Simulation summary

Calculations on Heusler Ni2HfAl with DFT (r2SCAN) yield an elastic shear modulus of 50 GPa and a Young's modulus of elasticity of 137 GPa.
Calculations on shandite Co3In2S2 with DFT (r2SCAN) yield a mass density of 7.03 g/cm³, a decomposition energy ΔEd (compound minus competing phases) of 74 meV atom⁻¹, a cohesive energy of 3.88 eV per atom and a DOS at EF of 0.07 per eV per atom.
With DFT (r2SCAN), we obtain for RhPtGa2 in P21 a mass density of 12.55 g/cm³, a decomposition energy ΔEd (compound minus competing phases) of 46 meV atom⁻¹, a cohesive energy of 4.87 eV per atom and a DOS at EF of 0.46 per eV per atom.
Calculations on La2CrO2I4 in P21/m with r2SCAN+U yield a formation energy from the elements of -2.27 eV per atom.
With r2SCAN+rVV10, we obtain for MgH6F8 in P-3 a cell volume per atom of 9.6 A^3/atom.
With HSEsol, we obtain for BaSrCdP2 in Cmc21 a cell volume per atom of 27.7 A^3/atom.
Calculations on RbAg3Se2 in C2/m with r2SCAN+rVV10 yield an average sound velocity vm of 1.66 km/s, a max. P-wave velocity VP over all directions of 3.36 km/s, a minimum sound velocity over all directions of 1.02 km/s, a polycrystalline acoustic impedance of 19.1 MRayl and a Cahill–Watson–Pohl κL,min at T = 300 K of 0.38 W/(m·K).
With HSE06+D3, we obtain for spinel ZnAl2Se4 a calculated Eg^dir of 2.61 eV, a mass density of 5.07 g/cm³ and a decomposition energy ΔEd (compound minus competing phases) of -32 meV atom⁻¹. Experiment gives ZnAl2Se4 (Fd-3m) a density of 4.84 g/cm³ (spinel, metastable high-pressure phase, X-ray density). Experiment gives ZnAl2Se4 (I-4) a band gap of 3.52 eV (13 K, optical energy gap).
Calculations on K2ReBr2Cl4 in I4/mmm with PBE with spin-orbit coupling, self-consistent yield a magnetic anisotropy constant K (PBE, self-consistent) of -1.90 MJ/m³ and a MAE per magnetic atom (PBE, self-consistent) of -2.906 meV.
With r2SCANh, we obtain for Rb2AgTaS4 in Fddd a formation energy from the elements of -1.25 eV per atom.
With r2SCAN+rVV10, we obtain for Rb2NiPdCl6 in Fm-3m a largest atomic magnetic moment of 1.37 Bohr magnetons and a magnetization of 0.00 T.
Calculations on Cs5AuSn4 in P-1 with hybrid DFT (HSE06) yield a calculated band gap of 1.43 eV.